As measured, VN (Fm-3m) has a volume of 8.79 Å³/atom (diffraction). Calculations on WC-type VN (space group P-6m2) with GGA-PBE yield a volume of 8.6 Å^3/atom.

Calculations on Zr3TiO8 (space group Amm2) with SevenNet-l3i5 (machine-learned potential) yield a volume of 11.4 Å^3/atom.

With PET-OMat-S (machine-learned potential), we obtain for TaNbN2 (space group Pmma) a volume of 10.8 Å^3/atom.

Calculations on trigonal TiMoN2 (space group P-3m1) with LDA yield a volume of 9.4 Å^3/atom.

With GGA-PBEsol, we obtain for B2 ScCd (space group Pm-3m) a volume of 21.2 Å^3/atom.

With GGA-PBE, we obtain for CdBeSSe (space group P3m1) a volume of 21.4 Å^3/atom.

Calculations on monoclinic VNb2O7 (space group Cm) with PBE+U yield a volume of 13.9 Å^3/atom.

In the lab, Ag2Se (P212121) shows a volume of 19.86 Å³/atom (290 K, diffraction). With GGA-PBEsol, we obtain for cubic disilver selenide (space group Fm-3m) a volume of 20.8 Å^3/atom.

With PW91, we obtain for SrSc2PbO6 (space group P4/mmm) (at 3 GPa) a volume of 13.9 Å^3/atom.

With PET-OMat-S (machine-learned potential), we obtain for monoclinic In4Ga3As3Sb4 (space group Cm) (at 3 gigapascals) a volume of 28.9 Å^3/atom.

With GGA-PBEsol, we obtain for orthorhombic MnFe2Co2 (space group Imm2) (remark: doubtful) a volume of 10.3 Å^3/atom.

Calculations on monoclinic GeSiO4 (space group C2) (biaxially strained by -1.6% in the (001) plane) with SevenNet-l3i5 (machine-learned potential) yield a volume of 15.8 Å^3/atom.

Calculations on In3GaP2As2 (space group P-4m2) with rev-vdW-DF2 yield a volume of 26.1 Å^3/atom.

With GGA-PBEsol, we obtain for Cs2AgBiBr6 (space group Fm-3m) a volume of 35.0 Å^3/atom.

Calculations on rhombohedral CaGa2PbO6 (space group R-3) (at 3 gigapascals) with r²SCAN yield a volume of 13.3 Å^3/atom.

Experiment gives SiS2 (I-42d) a volume of 21.34 Å³/atom (diffraction). With LDA, we obtain for SiS2 (space group Pa-3) a volume of 15.2 Å^3/atom.